Simulation summary

According to HSE06, SrPtSe6 (P-1) has a computed electronic band gap of 1.15 eV.
According to PBEsol, Ba4Tl3InSb4 (Cm) has a computed electronic band gap of 0.62 eV.
According to HSE06, FeGa3 (iron trigallide) (P42/mnm) (same cell size and shape as OsGa3) has a computed electronic band gap of 0.94 eV.
According to vdW-DF2, MgLiVO4 (Cmcm) (at p = 2.5 GPa) has a computed electronic band gap of 3.08 eV. In experiments on MgLiVO4 (Cmcm) at ambient pressure, the band gap is 3.43 eV (powder, UV-Vis diffuse reflectance).
At the PBEsol level, Rb2CuAgZn2Se4 (C2/m) shows a computed electronic band gap of 1.58 eV.
According to HSE06, Sn2ZnO3 (P21/m) has a computed electronic band gap of 2.80 eV.
At the AM05 level, SrCd2Br5Cl (Cm) shows a computed electronic band gap of 3.00 eV.
According to PBEsol, V4MoW3 (Fmmm) has a computed electronic band gap of 0.00 eV.
According to HSE06, AgErTe2 (R-3m) (remark: doubtful) has a computed electronic band gap of 1.63 eV.
At the LDA level, Ta2Au (Fmmm) shows a computed electronic band gap of 0.00 eV.
According to B3PW91, Sc2InN3 (Immm) has a computed electronic band gap of 2.58 eV.
According to B3LYP, Hg4MgSeTe4 (R3m) has a computed electronic band gap of 0.27 eV.
According to LDA, LaTi2InC (P4/mmm) has a computed electronic band gap of 0.00 eV.
According to HSEsol+SOC, YAgAl (P-6m2) has a computed electronic band gap of 0.00 eV.
At the PBEsol+D3(BJ) level, CsCdGaCl6 (P312) (same cell size and shape as CsPbGaCl6) shows a computed electronic band gap of 3.07 eV.
At the PBEsol level, ZrV2Ga4 (I4/mmm) shows a computed electronic band gap of 0.00 eV.
According to PBEsol, HfPd2Te6 (R-3) has a computed electronic band gap of 0.00 eV.
At the HSE06+D3 level, α-krypton(II) fluoride (at p = 4 GPa) shows a computed electronic band gap of 5.10 eV.
According to PBEsol+DMFT, LiNbO2 (lithium niobite) (P63/mmc) (ε_biax = -1% in the (10-10) plane) has a computed electronic band gap of 1.73 eV.
According to LDA, In4BAs2PSb2 (Cm) (ε_biax = -1.6% in the (001) plane) (remark: doubtful: the gap is so narrow that the bands may be crossed or inverted) has a computed electronic band gap of 0.02 eV.
According to rev-vdW-DF2, In2GaAlSbAs3 (P1) has a computed electronic band gap of 0.00 eV.
According to PBEsol, MnVCo6In4 (C2/m) has a computed electronic band gap of 0.00 eV.
At the HISS level, Al4BAs5 (R3m) shows a computed electronic band gap of 1.40 eV.
At the DD-PBE0 level, RbSbO2 (C2/c) shows a computed electronic band gap of 4.10 eV.
At the MS-PBEl level, V5Ag (Cmmm) shows a computed electronic band gap of 0.00 eV.
According to HSE06, ZnSiN2 (zinc silicon nitride) (P3m1) (at p = 6 GPa) has a computed electronic band gap of 2.24 eV.
According to HSE06, RbKSe (P42/mmc) has a computed electronic band gap of 2.69 eV.
According to LDA, MgCdS2 (R-3m) has a computed electronic band gap of 1.28 eV.
According to HSE06, InAl3P2Sb2 (Cm) (applied [010]–[001] shear of +1.5%) has a computed electronic band gap of 1.31 eV.
At the evGW@r²SCAN level, Ga3AlSbAs3 (Pmm2) shows a computed electronic band gap of 1.37 eV.
At the HSE06+D3 level, ZrSe2 (zirconium(IV) selenide) (R-3m) ((0001) biaxial strain, ε∥ = +1.5%, ε⊥ = 0) shows a computed electronic band gap of 1.15 eV. Experiment gives unstrained ZrSe2 (1T, P-3m1) a band gap of 1.2 eV.
According to TASK, CdZn3Se3Te (Cm) (uniaxial [001] strain of -1.5%) has a computed electronic band gap of 1.76 eV.